- CuAlAsCl (R3m): r2SCAN m_h* (harmonic average over directions) 0.405 mₑ
- AsIn₂P (P4̄m2, No. 115): PBE atomic volume 28.0 Å3/atom
- molybdic anhydride (Cmcm, No. 63), -2.4% biaxial strain parallel to (010): rev-vdW-DF2 lattice constant a 3.677 Å, c 3.658 Å, theoretical density 4.725 g/cm3, avg. NN distance r_NN 1.787 Å, shortest bond length from Mo to its first coordination sphere 1.680 Å, largest Mo–ligand distance in the first coordination shell 1.680 Å [experiment: unstrained MoO3 (molybdite, Pnma): density = 4.71 g/cm³ (299 K, X-ray density)]
- rocksalt zinc monoxide: GW (G0W0 from LDA) calculated E_g^dir 3.336 eV [experiment: ZnO (P63mc): band gap = 3.2 eV (bulk)]
- yttrium monoaluminate (R3m, No. 160): MACE-MPA-0 (machine-learned potential) elastic stiffness constant C11 344.4 GPa, elastic stiffness constant C12 87.08 GPa, elastic stiffness constant C13 38.55 GPa, elastic stiffness constant C33 175.9 GPa, elastic stiffness constant C44 -24.95 GPa
- AlC₂Cr₄Ga (P6̄m2, No. 187): PBEsol average DOS within approximately ±0.2 eV of the Fermi level 0.807 states/eV per atom
- Ge5Si3 (P3m1): MACE-MPA-0 (machine-learned potential) atomic volume 22.2 Å3/atom
- Au₅HI₄ (I4/mmm, No. 139): PBE+D3(BJ) theoretical density 8.130 g/cm3, avg. NN distance r_NN 2.301 Å, lattice constant a 11.90 Å
- Cd3Se3O10 (P21), -1.5% biaxial strain in the (010) plane: PBEsol largest O–ligand distance in the first coordination shell 1.762 Å, ε_⊥ (normal to the (010) plane) 1.166 %
- spinel cadmium aluminum oxide (Fd3̄m, No. 227): LDA lowest ω_opt(Γ) (< 0 if imaginary) 138.2 cm-1
- Ni₅Pd₂Pt (Cmmm, No. 65): PBEsol atomic volume 12.2 Å3/atom
- Cs₂Se₃ (Cmc2₁, No. 36), in the Cs₂Te₃ lattice: LDA m_h* (harmonic average over directions) 2.800 mₑ
- IrRu₃ (P3̄m1, No. 164), (112̄0) biaxial strain, ε_∥ = +2%, ε_⊥ = 0: PET-OMat-S (machine-learned potential) strain energy E_s 24.78 meV atom⁻¹, mean in-plane stress σ_∥ (positive = tensile) 13.54 GPa
- AlAs₆B₅ (Amm2, No. 38): r2SCAN (remark: doubtful: it includes the strain energy of another functional's geometry) heat of formation 0.37 eV per atom
- AuMn₂Zn (P4/mmm, No. 123), [001] axis strained uniaxially by -2.25%: RPBE net magnetic moment μ 0.00 μB/atom
- tetradymite-type Bi₂Se₂Te, [112̄0] axis strained uniaxially by -0.8%: PBE+D3(BJ) (remark: doubtful) c 28.95 Å [experiment: unstrained Bi2Se2Te (skippenite, R-3m): a = 4.183, c = 29.12 Å]
- Cr₃CuLuO₈ (P3m1, No. 156): PBE+U largest on-site spin moment 2.660 μ_B
- CoHfNiSi₂ (I4̄m2, No. 119): PBEsol N(E_F) 0.716 states/eV per atom, spin polarisation near the Fermi level 10.03 %, largest on-site spin moment 0.293 μ_B
- anatase-type ZrO2 (I41/amd), +1.5% biaxial strain in the (001) plane: SCAN strain energy E_s 5.167 meV atom⁻¹, mean in-plane stress σ_∥ (positive = tensile) 4.070 GPa
- CuO₃Zn₂ (P3m1, No. 156): PBE net magnetic moment μ 0.02 μB/atom
- HfZrTi2O8 (Pmm2), at 7.5 GPa: PBE+U calculated band-gap energy 2.95 eV
- VW3 (Cmmm): PET-OMat-S (machine-learned potential) (remark: without LO-TO splitting) highest optical phonon frequency at Γ 269 cm-1
- B₄La₂Pt₃Ru₃ (P6/mmm, No. 191): PET-OMat-S (machine-learned potential) heat of formation -0.51 eV per atom
- AsInNi₂ (Pmn2₁, No. 31): r2SCAN N(E_F) 0.336 states/eV per atom
- AlBGa₂N₄ (Pm, No. 6): r2SCAN theoretical density 5.011 g/cm3, avg. NN distance r_NN 1.747 Å, lattice constant a 4.270 Å, b lattice parameter 3.001 Å, c 6.033 Å, β (conventional cell) 90.08 deg
- CdO₄Zn₃ (Cm, No. 8), [100] axis strained uniaxially by +2%: GW (G0W0 from PBE) calculated E_g^dir 1.018 eV [experiment: CdO4Zn3 (alloy, P63mc): band gap = 2.46 eV (film, near-band-edge luminescence)]
- GeO₈Si₃ (C2/m, No. 12), (100) biaxial strain, ε_∥ = +1%, ε_⊥ = 0: PBEsol m_e* 0.41 mₑ
- GaIn₃N₄ (Pm3̄m, No. 221): PBE K_0 165 GPa
- Heusler MnNi₂Sb (Fm3̄m, No. 225): PW91 average DOS within approximately ±0.2 eV of the Fermi level 0.578 states/eV per atom, avg. Fermi velocity v_F 4.223 10⁵ m/s, spin polarisation near the Fermi level -11.36 %, largest on-site spin moment 3.638 μ_B
- Cd₄SeTe₃ (P3m1, No. 156), +1% biaxial strain parallel to (0001): PBE lowest ω_opt(Γ) (< 0 if imaginary) 19.70 cm-1
- Hf₂KLaO₆ (Amm2, No. 38): PBEsol calculated E_g^dir 3.687 eV
- FeNiPt₂ (P4/mmm, No. 123), [001] axis strained uniaxially by -1.2%: PBE net magnetic moment μ 1.06 μB/atom